We ran optB88-vdW on gallium(III) phosphide in I4mm (external pressure of 1.5 GPa) (remark: without LO-TO splitting) and found that its highest zone-center phonon is 307 cm⁻¹. When GaP (zinc blende, F-43m) at ambient pressure is measured, the highest zone-centre phonon is 367 cm⁻¹ (Raman spectroscopy).

We ran DFT-r2SCAN on Co in Fm-3m (spins ferromagnetic) and found that its density of states within about 0.4 eV of the Fermi level is 0.735 states/eV per atom, its spin polarisation near the Fermi level is -68.00 % and its largest spin moment on one atom is 1.957 μB. In experiments on Co (cubic close-packed (fcc), nanocrystalline, Fm-3m), the ordered moment is 1.8 μB (film, 21.6 nm, for Co, 300 K, SQUID magnetometry).

We ran rSCAN on an ultrathin sheet of GeBi₂SeTe₃ and found that its computed smallest direct gap is 0.603 eV.

We ran DFT-PBEsol on Na₆Te₂O₈FCl in Fm3̄m and found that its formation energy is -1.60 eV per atom.

We ran HSE06@PBE on SnSiO₄ in Cmmm (sheared by +4.5% between the [100] and [010] axes) and found that its computed band gap is 4.06 eV.

We ran PET-OMat-S (machine-learned potential) on barium zinc fluoride in R3̄m (external pressure of 15 GPa) and found that its volume is 12.7 Å³ per atom. Experiment gives BaZnF4 (Cmc21) at ambient pressure a volume of 14.72 Å³/atom (113 K, diffraction).

We ran DFT-PBE on MnZn₄S₅ in P3m1 (P3m1 chemical order, 20% hetero-pairs) and found that its formation energy is -0.75 eV per atom.

We ran optB88-vdW on LaAlPb in I4₁md (remark: doubtful: it includes the strain energy of another functional's geometry) and found that its formation energy is -0.37 eV per atom.

We ran PBE+D4 on TlAuP₂ in R3m and found that its density of states within about 0.2 eV of the Fermi level is 0.618 states/eV per atom and its mean Fermi velocity is 5.823 10⁵ m/s.

We ran PET-MAD-S 1.6 (machine-learned potential) on NbMoAs₄ in Cm (+2.4% [010] uniaxial strain) and found that its volume is 18.0 Å³ per atom.

When Ta₂CS in R3̄m is calculated with DFT-PBE, the lowest optical phonon at the zone centre (negative if imaginary) is 150.1 cm⁻¹.

We ran MACE-MPA-0 (machine-learned potential) on IrRhAl in P3m1 and found that its shear modulus (Hill average) is 96.85 GPa, its Young's modulus (Hill average) is 253.7 GPa, its elastic constant C11 is 361.6 GPa, its elastic constant C12 is 145.8 GPa, its elastic constant C13 is 143.7 GPa and its elastic constant C33 is 410.9 GPa.

When zirconium titanate in Pmmm is calculated with DFT-PBE, the volume is 11.9 Å³ per atom.

We ran HSE06@PBE on As4O3S3 in C2 and found that its computed smallest direct gap is 3.252 eV.

When platinum dialuminide in I4/mmm is calculated with DFT-PBEsol, the elastic constant C13 is 91.65 GPa, the elastic constant C33 is 364.2 GPa, the elastic constant C44 is 100.1 GPa and the Poisson's ratio (Hill average) is 0.369.

When ZnGeO3 in C2/c (+2.4% uniaxial strain along [001]) is calculated with DFT-PBE, the longest distance from O to its first shell of neighbours is 2.101 Å and the mean transverse strain is 0.006 %.